First-principles data

Compound & Space group & System & Theory & Atomic volume [A^3/atom] & experiment \\
\hline
Ga4Co3Mn & I4/mmm & - & r2SCAN & 12 & - \\
rhombohedral bismuth iron oxide & - & - & HSE06 & 13 & volume 12.48 Å³/atom (diffraction) \\
GaTcSc & Imma & - & r2SCAN & 17 & - \\
InPd5As & P4/mmm & - & r2SCAN & 16 & - \\
spinel CoCr2O4 & Fd-3m & - & r2SCAN+U & 10 & volume 10.34 Å³/atom (diffraction) \\
erbium oxyselenide & P-3m1 & - & HSE06 & 17 & volume 16.79 Å³/atom (diffraction) \\
OsSr2H6 & Fm-3m & - & r2SCAN & 12 & - \\
HfTiN2 & R-3m & - & r2SCAN & 11 & - \\
PtGeS & Pca21 & - & r2SCAN+rVV10 & 17 & - \\
V2MnO5 & Cmcm & - & HSE06 & 11 & - \\
V4Ni2O9 & Cc & - & r2SCAN+U+rVV10 & 10 & - \\
FeCu8Y3Sr6O22 & P2/m & - & r2SCAN+U & 12 & - \\
Sr2O2F2 & C2/m & - & r2SCAN+rVV10 & 15 & - \\
CaGeTe2 & Pm & - & r2SCAN & 31 & - \\
MoV3O6 & R3 & - & r2SCAN & 10 & - \\
Mo3Y2Si4 & P21/c & - & r2SCAN & 17 & - \\
Hf4Os5Al & P4/mmm & - & r2SCAN & 16 & - \\
RuSe2 & Pa-3 & - & r2SCAN & 18 & volume 17.42 Å³/atom (diffraction) \\
elemental manganese & I-43m & - & r2SCAN & 14 & volume 12.21 Å³/atom (298 K, diffraction) \\
Hf5Ge3B & P63/mcm & - & r2SCAN & 17 & - \\
Co4Hf3Si4 & Immm & NSP calculation & r2SCAN & 14 & - \\
Hf4C3Sb & P63/mmc & - & r2SCAN & 15 & - \\
FeY3 & Pnma & NSP calculation & r2SCAN & 26 & - \\
dipotassium dimolybdate & P-1 & - & r2SCAN+U & 16 & volume 15.79 Å³/atom (diffraction) \\
MnCuCs2Cl6 & C2/m & - & r2SCANh & 28 & - \\
NaGe2N3 & Cmc21 & - & r2SCAN & 12 & - \\
Ca2PF & R-3m & - & r2SCAN & 21 & - \\
Ba4Nb3O10 & I4/mmm & - & r2SCAN & 15 & - \\
Cd4TeSe3 & P-43m & - & r2SCAN+rVV10 & 30 & - \\
GaCo4Fe & P3m1 & - & r2SCAN & 11 & - \\
In2SrI8 & C2/m & - & r2SCAN+rVV10 & 45 & - \\
double perovskite EuSr2SbO6 & - & - & r2SCAN & 14 & - \\